DFT results

With DFT (PBEsol), we obtain for ordered Cd$_{0.5}$Zn$_{0.5}$S in P3m1 an energy of formation of -0.7 eV/atom.
With DFT (PBE), we obtain for Cs$_{6}$OCl$_{4}$ in R$\bar{3}$c ((0001) plane strained biaxially by -2%) a strain normal to the (0001) plane of 1.151 %.
Calculations on orthorhombic ordered In₀.₂₅Ga₀.₂₅Al₀.₅Sb in Pmm2 with DFT (PBEsol) yield a mean electron mass of 0.12 m_e.
Experimentally, PbSnO3 (Fd-3m) has a volume of 15.39 Å³/atom (diffraction). With MACE-MPA-0 (machine-learned potential), we obtain for PbSnO$_{3}$ in Amm2 a volume of 14 Å³/atom.
In the lab, CaO (Fm-3m) at ambient pressure shows a smallest direct gap of 7.08 eV (assigned to Γ though others put the least direct gap at X, at an unstated temperature). With HSE06@PBE, we obtain for rock-salt CaO in Fm-3m (at 8 GPa) a calculated smallest direct gap of 5.991 eV.
With DFT (PBEsol), we obtain for Li$_{3}$Sb in Fm$\bar{3}$m a lowest optical phonon at the zone centre (negative if imaginary) of 179.6 cm⁻¹.
As measured, Tc (P63/mmc) has a volume of 14.30 Å³/atom (diffraction). Calculations on bcc Tc with MACE-MPA-0 (machine-learned potential) yield a volume of 15 Å³/atom.
With DFT-LDA, we obtain for HfSeTe in P-6m2 (-0.5% biaxial strain in the (0001) plane) (remark: doubtful) a density of states within about 0.2 eV of the Fermi level of 0.368 states/eV per atom.
With DFT (PBE), we obtain for TaWMo2Ge4Si4 in Imm2 (at 20 GPa) a volume of 13 Å³/atom.
Calculations on ordered Hf$_{0.25}$Zr$_{0.75}$O$_{2}$ in Amm2 ((001) plane strained biaxially by -1%) with DFT (PBE) yield a mean electron mass of 0.86 m_e.
Calculations on AuScO$_{2}$ in P4/mmm with r2SCAN+D3(BJ) yield a density of 8.081 g/cm³, a mean distance to the nearest neighbour of 2.170 Å, a lattice constant a of 4.012 Å, a lattice constant c of 3.498 Å and a mean distance from the Sc site to its 4 nearest neighbours of 2.006 Å.
Calculations on NaPd3 in I4/mmm (+1% biaxial strain in the (001) plane) with DFT (PBEsol) yield a density of states within about 0.2 eV of the Fermi level of 1.204 states/eV per atom, a mean Fermi velocity of 1.992 10⁵ m/s, an energy relative to the unstrained cell of 1.258 meV/atom and a mean in-plane stress, positive in tension of 1.083 GPa.
Calculations on Pb$_{2}$Ge in Fm$\bar{3}$m with DFT (PBEsol) yield a bulk modulus of 47 GPa.
With rev-vdW-DF2, we obtain for MoSeTe in P$\bar{6}$m2 ((0001) plane strained biaxially by -2%) a volume of 22 Å³/atom.
With hybrid DFT (HSE06), we obtain for ordered Sc$_{0.75}$Al$_{0.25}$N in P$\bar{4}$3m a calculated band gap of 3.8 eV.
Experimentally, unstrained Gd2O3 (cubic, Ia-3) has a density of 7.618 g/cm³. With DFT (PBEsol), we obtain for hexagonal Gd$_{2}$O$_{3}$ in P$\bar{3}$m1 ((0001) plane strained biaxially by -1%) a lattice constant a of 3.668 Å, a lattice constant c of 5.902 Å, a density of 8.751 g/cm³, a mean distance to the nearest neighbour of 2.285 Å, a shortest distance from Gd to its first shell of neighbours of 2.213 Å and a longest distance from Gd to its first shell of neighbours of 2.572 Å.
With DFT (PBE), we obtain for Ta$_{6}$O$_{13}$ in C2/m a lattice constant a of 12.29 Å, a lattice constant b of 4.063 Å, a lattice constant c of 10.63 Å, a density of 8.222 g/cm³, a mean distance to the nearest neighbour of 1.938 Å and a β of the conventional cell of 100.0 °.
With PET-OMAD-S (machine-learned potential), we obtain for KCdSb in P4/nmm an energy of formation of -0.4 eV/atom.
Calculations on CdHgSeTe in R3m with revTPSS yield a calculated band gap of 0.0 eV.
With DFT (r2SCAN), we obtain for FePd$_{2}$Pt in Pmmm (same cell size and shape as FeCo$_{2}$Pt) a net moment of 1.0 μB/atom.
Calculations on GaAl5P2Sb4 in Cm with HSE06@PBE yield a calculated band gap of 1.1 eV.
With PBE+D3(BJ), we obtain for WSTe in R3m (R3m ordering, 40% unlike pairs) a calculated band gap of 0.5 eV.
With DFT (PBEsol), we obtain for NbTa3Si4 in Pmm2 a density of states within about 0.2 eV of the Fermi level of 0.359 states/eV per atom.
With rev-vdW-DF2, we obtain for ordered W$_{0.25}$Mo$_{0.75}$S$_{2}$ in Pmm2 ((010) plane strained biaxially by +1%) (remark: doubtful) a mean electron mass of 0.74 m_e.
With DFT (r2SCAN), we obtain for KNa$_{2}$Mn$_{2}$F$_{7}$ in I4/mmm a net moment of 0.0 μB/atom.
Calculations on TiTaFe$_{2}$ in Fm$\bar{3}$m with DFT (r2SCAN) (remark: doubtful) yield a volume of 14 Å³/atom.
With DFT (PBEsol), we obtain for beta-Mg$_{3}$As$_{2}$ in P$\bar{3}$m1 (remark: doubtful) a static permittivity of 23.
With DFT (PBE), we obtain for Heusler Rh$_{2}$CuSn in Fm$\bar{3}$m a lowest optical phonon at the zone centre (negative if imaginary) of 158.3 cm⁻¹.
Calculations on WCrO$_{6}$ in P4/mmm with DFT (PBE) yield a density of states within about 0.2 eV of the Fermi level of 0.447 states/eV per atom.
With DFT (PBE), we obtain for LaVZn$_{2}$ in P4/mmm (same cell size and shape as LaMnZn$_{2}$) (remark: doubtful) a density of states within about 0.2 eV of the Fermi level of 1.053 states/eV per atom.
With DFT (PBEsol), we obtain for Au2CdInSn in P-6m2 a volume of 23 Å³/atom.
Calculations on K2HgBiF6 in Fm-3m with PET-MAD-S 1.6 (machine-learned potential) yield a volume of 21 Å³/atom.